DFT (PBEsol) run on rhombohedral AlInS6Zn3 (space group R3, no. 146) finished: hole effective mass (harmonic mean over directions) = 0.615 m_e, shear modulus (VRH average) = 26.18 GPa, Hill Young's modulus E_H = 66.71 GPa, elastic modulus C11 = 82.54 GPa, elastic modulus C12 = 34.81 GPa, elastic modulus C13 = 25.26 GPa
r2SCAN meta-GGA run on Tl3GaP4 (space group Pm) finished: average nearest-neighbor distance at the 4-coordinate Tl site = 2.601 angstrom
r²SCAN+D3(BJ) run on rhombohedral I2Lu2Pb (space group R-3m, no. 166) finished: lowest optical phonon frequency at Γ (imaginary shown as negative) = 55.87 cm-1
SevenNet-0 (machine-learned potential) run on tetragonal CoPtSi4 (space group P4/mmm, no. 123) finished: bulk modulus B = 147 GPa
BEEF-vdW run on La3Ni2Au (space group P4/mmm), on the lattice of Y3Ni2Au finished: density of electronic states g(E) within roughly 0.2 eV on either side of the Fermi level = 1.027 states/eV per atom
SG4 run on monoclinic Ge3S2Se2Sn3Te2 (space group Cm, no. 8) finished: atomic volume = 24.4 Å³/atom
r2SCAN meta-GGA run on CsAgPo (space group P4/nmm) finished: a-axis lattice constant = 5.205 angstrom, unit-cell parameter c = 8.549 angstrom, calculated density = 6.449 g/cc, mean NN distance = 3.298 angstrom, average nearest-neighbor distance around Ag (CN = 4) = 3.037 angstrom
DFT (PBEsol) run on tetragonal NiPt2Ru3 (space group P4/mmm, no. 123), -0.75% isotropic strain within the (100) plane (remark: without LO-TO splitting) finished: highest Γ-point phonon frequency = 259 cm-1
r2SCAN meta-GGA run on orthorhombic scandium digermanide (space group Cmcm, no. 63) finished: atomic volume = 18.4 Å³/atom
MACE-MPA-0+D3(BJ) (machine-learned potential) run on rhombohedral barium carbonate (space group R3m, no. 160), +0.5% isotropic strain within the (0001) plane finished: strain energy = 0.257 meV/atom, average in-plane stress (σ_xx + σ_yy)/2 (tensile > 0) = 0.530 GPa
HSE06 hybrid DFT run on B3P2Sb (space group P3m1), +1% biaxial strain in the (0001) plane, other dimensions held finished: computed band gap = 0.94 eV
DFT (PBEsol) run on tetragonal CuOSeY (space group P4/nmm, no. 129), at a pressure of 7.5 GPa finished: lowest optical phonon frequency at Γ (imaginary shown as negative) = 84.11 cm-1, ⟨ε_∞⟩ = 8.232, polarization-averaged long-wavelength refractive index = 2.869, birefringence (n_e − n_o) = -0.215
vdW-DF3-opt1 run on cubic Ba2O6SnZr (space group Fm-3m, no. 225) finished: atomic volume = 14.3 Å³/atom
HSE06 hybrid DFT run on YMnPb (space group P63/mmc), on the lattice of ScMnPb finished: density of electronic states g(E) within roughly 0.2 eV on either side of the Fermi level = 0.561 states/eV per atom, spin polarisation near the Fermi level = -40.52 %, max. atomic spin moment m_s = 4.467 μB
DFT-LDA run on Pb2CaS3 (space group P-3m1) finished: bulk modulus B = 66 GPa
r2SCAN meta-GGA run on cubic Au2MgSn (space group Fm-3m, no. 225) finished: ΔH_f = -0.27 eV per atom
r2SCAN meta-GGA run on orthorhombic Al2Co2LaPt (space group Cccm, no. 66) finished: ΔH_f = -0.55 eV per atom
HSE06 hybrid DFT run on orthorhombic AuBaScTe3 (space group Cmcm, no. 63) finished: calculated density = 6.947 g/cc, mean NN distance = 2.910 angstrom, a-axis lattice constant = 4.387 angstrom, b-axis length = 14.86 angstrom, unit-cell parameter c = 11.18 angstrom, average nearest-neighbor distance at the 6-coordinate Sc site = 3.001 angstrom
HSE06 hybrid DFT run on Pb4ZnS3Se2 (space group I4mm) finished: computed band gap = 0.92 eV
r²SCAN+SOC run on orthorhombic AlMoW2 (space group Ama2, no. 40) finished: density of electronic states g(E) within roughly 0.2 eV on either side of the Fermi level = 0.419 states/eV per atom
DFT (PBEsol) run on cubic FeLu3Sb (space group Pm-3m, no. 221) (remark: doubtful) finished: mean NN distance = 2.666 angstrom
DFT (PBEsol) run on trigonal barium silicide (space group P-3m1, no. 164), at a pressure of 0.5 GPa finished: elastic modulus C13 = 36.31 GPa, elastic modulus C33 = 81.65 GPa, elastic modulus C44 = 55.45 GPa, Poisson's ratio (Voigt–Reuss–Hill average) = 0.224, polycrystalline longitudinal sound velocity = 5.088 km/s, S-wave velocity of the polycrystalline material = 3.035 km/s [expt.: BaSi2 (Pnma) at ambient pressure: longitudinal speed of sound 4.1 km/s (measured sound velocity)]
DFT (PBEsol) run on orthorhombic Hg6S5Se (space group C222, no. 21) finished: ΔH_f = -0.20 eV per atom
PBEsol0 run on monoclinic As2Bi4S3Se (space group Cm, no. 8) finished: computed band gap = 1.13 eV